With PW91, we obtain for the (001) surface plane of tetragonal tantalum niobium carbide (Ta2NbC3) (space group #139) (d_slab = 20.0 Å) a density of states within about 0.2 eV of the Fermi level of 0.304 states/eV per atom.
With PBE+D3(BJ), we obtain for TiOCl (space group Pmmn) a density of states within about 0.2 eV of the Fermi level of 0.504 states/eV per atom.
With BLYP, we obtain for the (11-20) surface plane of hexagonal vanadium nitride (VN) (space group #186) (d_slab = 5.9 Å) a density of states within about 0.2 eV of the Fermi level of 0.702 states/eV per atom.
Calculations on orthorhombic AuAl intermetallic (space group #62) with DFT-PBEsol yield a density of states within about 0.2 eV of the Fermi level of 0.235 states/eV per atom.
With DFT-PBE, we obtain for the trigonal GeSiC(11-20) surface (space group #156) (d_slab = 9.9 Å) a density of states within about 0.2 eV of the Fermi level of 0.247 states/eV per atom.
With PBE+D3(BJ), we obtain for a (001) film of AlCu intermetallic (≈13-Å-thick layer, indices in the ordered crystal's lattice basis) a density of states within about 0.2 eV of the Fermi level of 0.259 states/eV per atom.
Calculations on the (110) surface of L10 AuCu (space group P4/mmm) (12.0 Å film) with DFT-PBE yield a density of states within about 0.2 eV of the Fermi level of 0.372 states/eV per atom.
With DFT-PBE, we obtain for the CsCl-type CoAl(110) surface (d_slab = 6.0 Å) a density of states within about 0.2 eV of the Fermi level of 0.845 states/eV per atom.
With DFT (LDA), we obtain for the (11-20) surface plane of rhombohedral RuCuAl4 intermetallic (space group #166) (d_slab = 4.0 Å) a density of states within about 0.2 eV of the Fermi level of 0.700 states/eV per atom.
Calculations on the (11-20) surface plane of hexagonal BiCu intermetallic (space group #194) (d_slab = 4.4 Å) with WC yield a density of states within about 0.2 eV of the Fermi level of 0.259 states/eV per atom.
Calculations on trigonal HfSTe (space group #156) with PBE+D3(BJ) yield a density of states within about 0.2 eV of the Fermi level of 0.227 states/eV per atom and a mean Fermi velocity of 3.904 10⁵ m/s.
Calculations on the (11-20) surface of FeCoSi4 (space group R-3m) (7.5 Å film) with DFT-PBEsol (remark: doubtful) yield a density of states within about 0.2 eV of the Fermi level of 0.639 states/eV per atom.
With DFT-PBE, we obtain for rhombohedral nickel sulfide (Ni3S2) (space group #155) a density of states within about 0.2 eV of the Fermi level of 0.420 states/eV per atom.
Calculations on tetragonal yttrium indium nitride (YInN2) (space group #123) with DFT-PBE (remark: doubtful) yield a density of states within about 0.2 eV of the Fermi level of 0.025 states/eV per atom.
Calculations on the (11-20) surface plane of rhombohedral nickel tin antimonide (NiSnSb2) (space group #160) (d_slab = 8.3 Å) with DFT-r2SCAN yield a density of states within about 0.2 eV of the Fermi level of 0.467 states/eV per atom.
With DFT (LDA), we obtain for the (11-20) surface of TiS (space group P-6m2) (6.4 Å film) a density of states within about 0.2 eV of the Fermi level of 0.958 states/eV per atom.
With DFT-PBEsol, we obtain for the (10-10) surface of AuFeTe2 (space group P-3m1) (7.2 Å film) (remark: doubtful) a density of states within about 0.2 eV of the Fermi level of 1.031 states/eV per atom.
Calculations on tetragonal barium chromium arsenide (BaCr2As2) (space group #139) with DFT-PBE (remark: not the ground state) yield a density of states within about 0.2 eV of the Fermi level of 0.726 states/eV per atom, a spin polarisation near the Fermi level of -26.02 % and a largest spin moment on one atom of 2.328 μB. Measurements on it find an ordered moment of 1.88 μB (ThCr2Si2 type tetragonal, for Cr, 2 K, powder neutron diffraction).
Calculations on the (100) surface plane of tetragonal Hf2Ni2Al intermetallic (space group #127) (d_slab = 7.0 Å) with DFT (LDA) yield a density of states within about 0.2 eV of the Fermi level of 0.812 states/eV per atom.
With DFT-PBE, we obtain for the (010) surface plane of monoclinic NiAgCu2 intermetallic (space group #11) (d_slab = 5.3 Å) (remark: doubtful) a density of states within about 0.2 eV of the Fermi level of 0.544 states/eV per atom.
With DFT-PBEsol, we obtain for TaPtAl2 (space group Pmc21) a density of states within about 0.2 eV of the Fermi level of 0.503 states/eV per atom.
With DFT-PBEsol, we obtain for Ta2TiC3 (space group P-3m1) a density of states within about 0.2 eV of the Fermi level of 0.315 states/eV per atom.
Calculations on a (100) film of Pt2GeSi (about 7 Å thick (on the ordered crystal's own axes)) with DFT (LDA) yield a density of states within about 0.2 eV of the Fermi level of 0.412 states/eV per atom.
Calculations on the (001) surface plane of cubic AuBe intermetallic (space group #198) (d_slab = 11.6 Å) with PBE+SOC yield a density of states within about 0.2 eV of the Fermi level of 0.215 states/eV per atom.
With DFT-PBE, we obtain for the (100) surface plane of orthorhombic Ta2W intermetallic (space group #69) (d_slab = 9.7 Å) a density of states within about 0.2 eV of the Fermi level of 1.189 states/eV per atom.
With DFT-PBEsol, we obtain for rhombohedral MgAu2PbSn2 intermetallic (space group #160) a density of states within about 0.2 eV of the Fermi level of 0.418 states/eV per atom.
Calculations on TaWMo2 (space group Cmm2) with DFT-PBEsol yield a density of states within about 0.2 eV of the Fermi level of 0.435 states/eV per atom and a mean Fermi velocity of 6.986 10⁵ m/s.
With DFT (LDA), we obtain for a (001) film of MgCuAl2 intermetallic (roughly 11 Å in thickness, outermost Al sites occupied by In) (remark: doubtful) a density of states within about 0.2 eV of the Fermi level of 0.459 states/eV per atom.
With DFT-PBEsol, we obtain for tetragonal Sc2Ni2In intermetallic (space group #127) (remark: doubtful) a density of states within about 0.2 eV of the Fermi level of 0.622 states/eV per atom.
With DFT-PBE, we obtain for the (010) surface plane of orthorhombic titanium tantalum niobium carbide (TiTa3NbC5) (space group #44) (d_slab = 6.7 Å) (remark: doubtful) a density of states within about 0.2 eV of the Fermi level of 0.344 states/eV per atom.
With DFT-PBE, we obtain for the cubic Te(001) surface (space group #221) (d_slab = 19.2 Å) a density of states within about 0.2 eV of the Fermi level of 0.622 states/eV per atom.
With DFT-PBE, we obtain for trigonal hafnium zirconium carbide (Hf2ZrC3) (space group #164) a density of states within about 0.2 eV of the Fermi level of 0.143 states/eV per atom.